Simulation summary

When a neutral native bromine interstitial (Br_i) in Ba2CN2Br2 (C2/m) (28-atom cell, from the pure elements) is calculated with DFT-r2SCAN, the ΔEf is 0.3 eV.
When Pd2Au5Ag2 (C2/m) is calculated with DFT-PBEsol, the compression modulus is 169 GPa.
When cadmium incorporated on the aluminum sublattice (Cd_Al) (12-fold site) in Co5Al6 (C2/m) (1 in 18) is calculated with DFT-r2SCAN, the unit-cell edge length a is 6.883 Å, the cell length b is 12.09 Å, the length of lattice vector c is 4.004 Å, the avg. dopant–NN distance (12 neighbors) is 2.696 Å and the atomic volume change ΔΩ/Ω0 is 1.527 %.
When Sc4ZrRh5 (P4/mmm) is calculated with DFT-PBEsol (remark: without LO-TO splitting), the top zone-centre optical mode is 314 cm^-1.
We ran PBEsol+SOC on gallium incorporated on the phosphorus sublattice (Ga_P) in wurtzite-derived Mg2PN3 (1 in 6) (remark: doubtful: the moment doesn't fit the electron count, so bands are partly filled on this k-mesh) and found that its net spin magnetisation per cell is 1.646 μB, its maximum local spin moment is 0.235 μB and its largest single-atom μ_orb (magnitude) is 0.001 μB.
We ran DFT-r2SCAN on a neutral zirconium-on-gallium antisite (Zr_Ga) in Zr4CoGa (P4/mcc) (24-atom cell) and found that its density of states within about 0.4 eV of the Fermi energy is 1.129 states/eV per atom.
We ran PET-MAD-S 1.6 (machine-learned potential) on a neutral Cu interstitial in MgZn2S3 (I-4m2) (30-atom cell, from the pure elements) and found that its ΔEf is 1.8 eV.
When L12 PtNi3 (Pm-3m) is calculated with DFT-r2SCAN, the magnetization M is 0.7 μ_B/atom. Measurements on PtNi3 (Pm-3m) find a saturation moment per atom of 0.38 μB (Cu3Au type (L1_2), ordered, annealed, ordered; extrapolated to 0 K).
We ran DFT-PBEsol on the (10-10) surface of CsK2At3 (P-3m1) (18.1 Å film) and found that its electron affinity (EA) is 2.2 eV.
When Rb2Cd2SSe2 (C2/m) is calculated with HISS, the theoretical energy gap is 2.6 eV.
We ran PET-OMat-S (machine-learned potential) on CoNiCu3Al5 (P4mm) and found that its lowest ω_opt(Γ) (< 0 if imaginary) is 82.32 cm^-1.
We ran rev-vdW-DF2 on a free-standing 2D crystal of VSnS2Se2 (Pm) (2 layers) (remark: doubtful) and found that its DOS spin polarization near EF is 44.65 %.
When zinc cyanamide (I-42d) is calculated with DFT-HSE06, the unit-cell edge length a is 8.957 Å, the length of lattice vector c is 5.378 Å, the D_calc is 3.245 g/cm3, the ⟨dNN⟩ is 1.416 Å and the average N nearest-neighbor distance is 1.222 Å. Experiment gives it a = 8.805, c = 5.433 Å (293 K, diffraction).
When a thin film exposing the (0001) face of Pt3Ag2 (about 12 Å thick) is calculated with PBEsol+SOC, the density of states within about 0.2 eV of the Fermi energy is 0.639 states/eV per atom.
When Ba2CaB2Se2S4 (P-1) is calculated with DFT-HSE06, the average Se nearest-neighbor distance is 1.967 Å.
When Na substituting for Nb in Nb3Te4 (P63/m) (1 in 18) is calculated with DFT (LDA) (remark: doubtful: it includes the strain energy of another functional's geometry), the substitution energy is 0.8 eV.
When a neutral N interstitial in Mg7Au (Fm-3m) (64-atom cell) is calculated with DFT-HSE06 (remark: doubtful: the cell's symmetry or starting geometry may have kept it from a lower structure), the density of states within about 0.4 eV of the Fermi energy is 0.363 states/eV per atom.
When the (110) surface of ScZr5Ru4 (P4/mmm) (9.2 Å film) is calculated with DFT-HSE06 (remark: doubtful: it includes the strain energy of another functional's geometry), the γ_surf is 1.9 J m-2.
We ran DFT-PBEsol on a neutral yttrium-on-gold antisite (Y_Au) (site 2 of 3) in Y4Au3Zn (Pmm2) (32-atom cell, from the pure elements) and found that its ΔEf is 2.9 eV.
We ran DFT-PBEsol on the (11-20) surface of BaIrNiZn (R3m) (6.4 Å film) (remark: doubtful: the cells may differ in a second way, such as a distortion that only some of them made, so their differences needn't come from the stated change) and found that its density of states within about 0.2 eV of the Fermi energy is 0.702 states/eV per atom.
When the (11-20) surface of 4H hexagonal silver (8.6 Å film) is calculated with DFT (LDA), the theoretical energy gap is 0.0 eV. As measured, bulk Ag (phase not stated) has a band gap of 0 eV (a metal, no gap).
When the (101) surface of V5MoMn4 (P4/mmm) (11.3 Å film) is calculated with DFT-HSE06, the workfunction is 4.0 eV.
When the (110) surface of potassium tantalate (C2/c) (7.8 Å film) is calculated with DFT-PBEsol, the γ_surf is 0.5 J m-2.
When the (010) surface of ScRhGe (Pnma) (8.2 Å film) is calculated with PBEsol+DMFT, the maximum PM-phase persistent d-shell moment is 0.037 μB, the max. d-shell μ_inst is 1.196 μB and the effective mass enhancement is 1.029.
When the (100) surface of Ba4SbI5 (C2/m) (10.1 Å film) is calculated with DFT-PBEsol, the theoretical direct band gap is 1.378 eV.
We ran DFT-r2SCAN on NaGaBr4 (Pnma) and found that its unit-cell edge length a is 13.88 Å, its cell length b is 7.509 Å and its length of lattice vector c is 7.557 Å.
When Ga6P2As3Sb (Pmm2) is calculated with DFT-PBEsol, the E_form is -0.3 eV atom⁻¹.
We ran DFT-HSE06 on a neutral Cr vacancy (site 1 of 3) in V3Cr5 (Cmmm) (32-atom cell, V-rich) (remark: doubtful: it includes the strain energy of another functional's geometry) and found that its ΔEf is 4.3 eV.
When a free-standing 2D crystal of silicon phosphide is calculated with DFT-PBEsol, the electron affinity (EA) is 4.2 eV.
We ran DFT (LDA) on Co3NiSi8 (P4/mmm) and found that its density of states within about 0.4 eV of the Fermi energy is 0.286 states/eV per atom.
We ran WC on ruthenium incorporated on the indium sublattice (Ru_In) in phi-AgIn2 (6.25% Ru) and found that its density of states within about 0.4 eV of the Fermi energy is 0.432 states/eV per atom.
When a free-standing 2D crystal of GaS2 (P-1) (2 layers) is calculated with vdW-DF-cx, the theoretical direct band gap is 1.045 eV.